Simulation summary

compound  symmetry  theory  atomic volume [A^3/atom]  experiment
Gd2Co7-type Th₂Fe₇  -  r2SCAN  16.0  Th2Fe7 (P63/mmc): volume 16.08 Å³/atom (diffraction)
iron selenide  Pnma, orthorhombic  r²SCAN+rVV10  16.8  FeSe (P4/nmm): volume 19.68 Å³/atom (293 K, diffraction)
Li₂CoH₇ (lithium cobalt hydride)  Imm2, orthorhombic  r2SCAN  7.0  -
15R-zinc sulfide  -  r²SCAN+rVV10  19.4  volume 19.85 Å³/atom (15-layer polytype, diffraction)
Ba₂CdSb₂ (barium cadmium antimonide)  Ibam, orthorhombic  r²SCAN+rVV10  37.6  -
K2CaSc2S5  Cm  r²SCAN+rVV10  22.4  -
Ba₂AgO₂Cl  P6̄m2, hexagonal  r²SCAN+rVV10  25.6  -
EuBiO2I  Cmcm  PBE  23.2  -
NaGaB2O5  Cc  r2SCAN  13.5  -
Sr2SiSe4  P21  HSEsol  27.4  -
orthorhombic LaInO3  Pnma  r2SCAN  14.1  volume 13.97 Å³/atom (295 K, diffraction)
LaAgTe2  P-3m1  r2SCAN  31.6  -
KNaBe₂F₆ (potassium sodium beryllium fluoride)  C2/m, monoclinic  r2SCAN  13.5  -
NaRhGeO4  Pmmn  r2SCAN  12.2  -
aluminum orthoborate  R3̄, rhombohedral  r2SCAN  9.0  AlBO3 (R-3c): volume 7.91 Å³/atom (diffraction)
magnesium ferrite  R3̄m, rhombohedral  r2SCAN  10.6  MgFe2O4 (P4122): volume 9.98 Å³/atom (diffraction)
Ag2SiSe3  Cmc21  PBE  25.5  -
CsLi4CrTe4  Imma  r2SCAN  30.1  -
Hg2SnSe4  I-42m  r²SCAN+rVV10  28.9  Hg2SnSe4 (I-4): volume 27.55 Å³/atom (diffraction)
LaBe2H7  P21  r2SCAN  10.2  -
KRhSe2  R-3m  r²SCAN+rVV10  22.5  -
Cs2HgTe2  I4/mmm  PBE  59.1  -
Ra₂Ba₂Ta₂O₉ (radium barium tantalum oxide)  P3̄m1, trigonal  HSE06  17.6  -
Ti5SiAs2  Fmmm  r2SCAN  15.6  -